Computed values

KF (Fm3̄m) by GW (G₀W₀@PBE) → calculated smallest direct gap 9.849 eV; vs experiment: band gap = 10.9 eV
CuSn₄ (Ccce) by RPBE (remark: doubtful) → density of states within about 0.2 eV of the Fermi level 0.445 states/eV per atom
ScPb2TaO6 (Pmm2), Pmm2 order with 67% unlike pairs by MACE-MPA-0 (machine-learned potential) → highest zone-centre vibration of the computed cell 786.6 cm⁻¹, energy relative to the Amm2 order -3.064 meV/atom
GeSi₅N₈ (I4̄) by DFT-PBEsol → formation energy -1.00 eV per atom
Co₄N (Pm3̄m), ε_[111] = +2.4%, uniaxial by DFT-r2SCAN → density of states within about 0.2 eV of the Fermi level 0.850 states/eV per atom, spin polarisation near the Fermi level -76.17 %, largest spin moment on one atom 2.080 μB; vs experiment: Co4N (Pm-3m): ordered moment = 1.48 μB (film, for Co, 300 K, XMCD)
LiBiSn₂O₆ (R3) by DFT-PBEsol → electron effective mass 0.96 electron masses
Rb₂Bi₃ (Fmmm) by PET-OMat-S (machine-learned potential) → volume 43.8 Å³ per atom
Ta2O5 (Cmmm), +2.25% biaxial strain in the (001) plane, other dimensions held by DFT-PBE → lowest optical phonon at the zone centre (negative if imaginary) -90.82 cm⁻¹, mean electronic relative permittivity 5.507, long-wavelength refractive index (mean over directions) 2.347; vs experiment: unstrained Ta2O5 (phase not stated): electronic permittivity = 4.84 (refractive index squared), refractive index = 2.28 (at 400 nm)
LiCuGa₂S₄ (Fmm2) by DFT-PBEsol → volume 18.8 Å³ per atom
MgZnPI (P3m1) by PBE+D3 → calculated band gap 0.96 eV
Pb₂HfSnO₆ (I4/m) by HSE06@PBE → calculated smallest direct gap 3.527 eV
TiVO₄ (Cm), ε_[010] = +1%, uniaxial by MACE-MPA-0 (machine-learned potential) → energy relative to the unstrained cell 0.613 meV/atom, uniaxial stress, positive in tension 1.615 GPa
Sr2HfTiO6 (Amm2), +3% biaxial strain in the (001) plane by DFT-r2SCAN (remark: doubtful) → shortest distance from Ti to its first shell of neighbours 1.861 Å
SiGe (Pmma), -2% (010) biaxial strain by GFN1-xTB (tight binding) → energy relative to the unstrained cell 8.539 meV/atom, mean in-plane stress, positive in tension -2.885 GPa
ZrSiGe2O8 (P-1) by DFT-PBE → density 5.373 g/cm³, mean distance to the nearest neighbour 1.867 Å, lattice constant a 4.539 Å, lattice constant b 5.384 Å, lattice constant c 5.387 Å, mean distance from the Zr site to its 6 nearest neighbours 2.078 Å
LiNa2CuSe2 (P-6m2) by PET-OMAD-S (machine-learned potential) → volume 19.7 Å³ per atom